{"formula": "ordered Zn0.5Hg0.5SnP1.5Sb0.5", "sg": "P1, No. 1", "xc": "DFT-HSE06", "calculated band-gap energy [eV]": 0.6}
{"formula": "Zr3Se4Te2", "sg": "P3m1, No. 156", "xc": "optPBE-vdW", "enthalpy of formation [eV per atom]": -1.2}
{"formula": "ordered TaW0.5Mo0.5", "sg": "F-43m, No. 216", "xc": "PET-OMAD-S (machine-learned potential)", "volume [Å^3/atom]": 16}
{"formula": "Cs2Te", "sg": "Pnma", "measured": "band gap 3.3 eV", "xc": "r2SCAN+D3(BJ)", "calculated band-gap energy [eV]": 2.3}
{"formula": "1T-palladium ditelluride", "measured": "volume 23.90 Å³/atom (113 K, diffraction)", "xc": "DFT-r2SCAN", "volume [Å^3/atom]": 25}
{"formula": "PbGeP2", "sg": "I-42d, No. 122", "xc": "DFT-PBEsol", "min. optical phonon freq. at Γ (imag. as negative) [cm-1]": 45.93}
{"formula": "Nb2PtCu", "sg": "I4/mmm, No. 139", "xc": "WC", "N(E) within ~0.2 eV of EF [states/eV per atom]": 0.706, "average vF [10⁵ m/s]": 5.444}
{"formula": "Ba2AgCuAl6", "sg": "R-3m, No. 166", "xc": "DFT-PBEsol", "N(E) within ~0.2 eV of EF [states/eV per atom]": 0.364, "Voigt–Reuss–Hill shear modulus [GPa]": 29.69, "E_VRH [GPa]": 75.76, "single-crystal elastic constant C11 [GPa]": 109.1, "single-crystal elastic constant C12 [GPa]": 37.38, "single-crystal elastic constant C13 [GPa]": 28.69}
{"formula": "Pt3Ag2", "sg": "P-3m1", "xc": "DFT-PBEsol", "room-temperature resistivity [μΩ-cm]": 8}
{"formula": "RbLiZnS2", "sg": "C2/c, No. 15", "xc": "DFT-r2SCAN", "remark": "without LO-TO splitting", "highest-frequency Γ mode without LO–TO splitting [cm-1]": 365}
{"formula": "Pb3Bi2Se6", "sg": "R-3m, No. 166", "xc": "DD-r2SCANH", "calculated band-gap energy [eV]": 0.9}
{"formula": "ScPt7", "sg": "Fm-3m, No. 225", "xc": "DFT-PBEsol", "N(E) within ~0.2 eV of EF [states/eV per atom]": 1.048, "Voigt–Reuss–Hill shear modulus [GPa]": 80.82, "E_VRH [GPa]": 219.3, "single-crystal elastic constant C11 [GPa]": 335.1, "single-crystal elastic constant C12 [GPa]": 216.2, "single-crystal elastic constant C44 [GPa]": 99.27}